{"compound": "CdAg intermetallic", "space_group": "Pm-3m", "method": "PET-OMAD-S (machine-learned potential)", "remark": "without LO-TO splitting", "highest-frequency Γ mode without LO–TO splitting [cm^-1]": 138}
{"compound": "AuAg2Pd intermetallic", "space_group": "P-6m2", "method": "PBEsol", "remark": "without LO-TO splitting", "highest-frequency Γ mode without LO–TO splitting [cm^-1]": 197}
{"compound": "GaIn2As2Sb", "space_group": "I-4m2", "method": "PBEsol", "remark": "without LO-TO splitting", "highest-frequency Γ mode without LO–TO splitting [cm^-1]": 228}
{"compound": "TiNbC (titanium niobium carbide)", "space_group": "P3m1", "method": "r2SCAN", "remark": "without LO-TO splitting", "highest-frequency Γ mode without LO–TO splitting [cm^-1]": 612}
{"compound": "AlB2-type YB2", "method": "PBEsol", "remark": "without LO-TO splitting", "highest-frequency Γ mode without LO–TO splitting [cm^-1]": 626}
{"compound": "NiMo", "space_group": "Pm-3m", "method": "PBEsol", "remark": "without LO-TO splitting", "highest-frequency Γ mode without LO–TO splitting [cm^-1]": 58}
{"compound": "alpha-Li2O", "system": "strained +0.75% in shear between [001] and [110]", "method": "PBE", "remark": "without LO-TO splitting", "highest-frequency Γ mode without LO–TO splitting [cm^-1]": 525, "experimental value": "unstrained Li2O (antifluorite, Fm-3m): highest zone-centre phonon 520 cm⁻¹ (powder, Raman spectroscopy)"}
{"compound": "Hf2ZrCN2", "space_group": "P-3m1", "method": "PET-OMat-S (machine-learned potential)", "remark": "without LO-TO splitting", "highest-frequency Γ mode without LO–TO splitting [cm^-1]": 599}